Calculated properties

| Crystal | Space group | Case | Functional | Remark | Result | experimental value |
|---|---|---|---|---|---|---|
| zinc telluride (ZnTe) | P6_3mc | - | PET-OMat-S (machine-learned potential) | - | V/N 30 Å³/atom | ZnTe (F-43m): volume = 28.22 Å³/atom (diffraction) |
| HfPtS2Se2 | - | freestanding sheet, biaxial in-plane strain ε = +3.2% | PBE0@PBE | - | computed smallest valence-to-conduction band gap at the same k-point 2.527 eV | - |
| Tl2SbBi | P4/mmm | at 6 gigapascals | PBE+D3(BJ) | without LO-TO splitting | maximum zone-center phonon frequency (no LO-TO splitting) 100 cm-1 | - |
| ScInN2 | P4/mmm | - | r²SCAN | - | isotropic shear modulus μ (Hill approximation) 126.5 GPa; modulus of elasticity (Hill average) 312.8 GPa; C11 395.7 GPa; C12 75.66 GPa; C13 130.9 GPa | - |
| MnFeNi | P3m1 | uniaxial strain ε = -0.75% along [0001] | PBE | - | V/N 11 Å³/atom | - |
| ordered Zr0.5Ti0.5N | R-3m | +1.6% equibiaxial strain in (0001), other strain components zero | PET-MAD-S 1.6 (machine-learned potential) | - | ΔE vs. the undeformed cell 8.775 meV/atom; mean in-plane stress σ_∥ (positive = tensile) 7.841 GPa | - |
| In3Al3AsSb5 | Pmm2 | +1% (001) biaxial strain | PBEsol | - | computed smallest valence-to-conduction band gap at the same k-point 0.351 eV | - |
| SrAgSH | P4/nmm | on the lattice of SrAgSF | HSE06@PBE | - | computed smallest valence-to-conduction band gap at the same k-point 2.319 eV | - |
| MgZnHf2O6 | R3 | - | LDA | doubtful | harmonic average of the effective mass of holes over crystal directions 2.207 m_e | - |
| ordered Sn0.25Ge0.75C | C2/m | - | PBE0+D3(BJ)-ATM | - | computed band gap E_g 1.5 eV | - |
| ordered Cd0.2Hg0.8S | Imm2 | - | SevenNet-l3i5 (machine-learned potential) | - | V/N 27 Å³/atom | - |
| LiZn | Pm-3m | - | PBE | - | DOS near E_F (about ±0.2 eV) 0.315 states/eV per atom | - |
| t-tellurium | - | ε = +1% along [1-100], all other strain components zero | PBE+D3(BJ) | - | ΔE vs. the undeformed cell 0.527 meV/atom; uniaxial stress σ (positive in tension) 0.512 GPa | - |
| K2Ca2AsSb | P4mm | - | GW (G0W0 from PBE) | - | computed band gap E_g 1.9 eV | - |
| W2MoO9 | Cmmm | - | PBEsol | - | computed smallest valence-to-conduction band gap at the same k-point 0.997 eV | - |
| HfTi2SiO8 | Pm | uniaxial strain ε = +3% along [010] | GLLB-SC | - | harmonic average of the effective mass of holes over crystal directions 2.238 m_e | - |